Simulation summary

zinc nitride (ZnN6) in P21/c, (001) in-plane biaxial strain of +1% by HSE06+D3(BJ) -> calculated band gap 4.94 eV
Sc-Pt-Cu compound ScPtCu in I4mm by GGA-PBEsol -> calculated band gap 0.00 eV
barium scandium zirconium oxide (Ba2ScZrO6) in C2/m, fixed Ba2YZrO6 cell by r²SCAN -> calculated band gap 0.00 eV
Zr4CN3 in Pm-3m by GGA-PBEsol -> calculated band gap 0.00 eV
indium gallium telluride (InGaTe) in P3m1, +2% axial strain along [0001] at fixed cross-section by AM05 -> calculated band gap 0.00 eV
MoP2 (molybdenum diphosphide) in C2/m, (001) in-plane biaxial strain of +3% by GGA-PBEsol -> calculated band gap 0.00 eV; vs experiment: unstrained MoP2 (orthorhombic Cmc21): band gap = 0 eV (metallic, no gap)
Rh-Sn compound RhSn2 in Fm-3m by GW (G0W0 from PBEsol) -> calculated band gap 0.00 eV; vs experiment: RhSn2 (C16, I4/mcm): band gap = 0 eV (a metal, no gap)
Hf2Ge in I4/mcm, -3% biaxial strain in the (001) plane, other dimensions held by HSE06 -> calculated band gap 0.00 eV; vs experiment: unstrained Hf2Ge (I4/mcm): band gap = 0 eV (metallic, no gap)
aluminum bismuth oxide (AlBiO3) in C2/m, (001) in-plane biaxial strain of +2% by DD-r2SCANH -> calculated band gap 4.51 eV
ScZnAsO in R-3m by HISS -> calculated band gap 1.27 eV
Cu2InGaS4 in I-4, +5.4% shear strain between [001] and [110] by HSE06 -> calculated band gap 1.62 eV
HfSe3 (hafnium triselenide) in P21/m, [100]–[010] shear strain: +0.75% by r2SCAN+D3(BJ) -> calculated band gap 0.52 eV; vs experiment: unstrained HfSe3 (ZrSe3 type, P21/m): optical gap = 1.02 eV (diffuse reflectance spectroscopy)
Li-Rh-Ga compound LiRh2Ga in Fm-3m, fixed LiRh2Al cell by GGA-PBEsol -> calculated band gap 0.00 eV
NbOCl2Br in C2/m by DD-RSH-CAM -> calculated band gap 4.05 eV
Ti-W-Ni-Zn compound TiWNi2Zn2 in P-3m1 by AM05 -> calculated band gap 0.00 eV
La-Y compound LaY4 in I4/m by rev-vdW-DF2 -> calculated band gap 0.00 eV
magnesium cadmium sulfide (Mg2Cd3S5) in Imm2, (100) in-plane biaxial strain of +2% by LDA -> calculated band gap 1.26 eV
BaY2O4 in Fd-3m by revM11 -> calculated band gap 9.86 eV
Zn2SSe in R3m, (0001) in-plane biaxial strain of -1% by DD-RSH-CAM -> calculated band gap 3.09 eV
MgZnO2 in I41/amd, -1.6% uniaxial strain along [001] by mBJ -> calculated band gap 3.87 eV; vs experiment: Mg0.5Zn0.5O (alloy): band gap = 4.5 eV (film)
Ba2Te2SeS in P1, (001) biaxial strain, ε_∥ = +2.4%, ε_⊥ = 0 by HSE06 -> calculated band gap 1.45 eV
calcium cadmium oxide (Ca2CdO3) in Immm by HSE06 -> calculated band gap 3.54 eV
Zr-Ga compound Zr5Ga in Cmmm by HSE06 -> calculated band gap 0.00 eV
K2LiSb in F-43m by GW (G0W0 from HSE06) -> calculated band gap 2.14 eV
calcium strontium silicide (CaSrSi) in F-43m by HSE06 -> calculated band gap 0.94 eV
h-boron nitride in P63/mmc, [11-20]–[0001] shear strain: +1.2% by HSE12s -> calculated band gap 5.68 eV; vs experiment: unstrained BN (hexagonal, P63/mmc): band gap = 6.4 eV (approximate)
TlCdFBr2 in P21/m, (001) in-plane biaxial strain of -1% by HSE06 -> calculated band gap 4.25 eV
ScSeO3Cl in P21/m by r²SCAN -> calculated band gap 4.42 eV
KNaSbH in P3m1 by HSE06 -> calculated band gap 1.45 eV
AlGa3P2Sb2 in C2 by CAM-B3LYP -> calculated band gap 3.95 eV
barium magnesium oxide (BaMgO2) in P3121 by HSE06 -> calculated band gap 4.76 eV
Hf-Zr-Pd compound HfZrPd4 in Cmmm by GGA-PBEsol -> calculated band gap 0.00 eV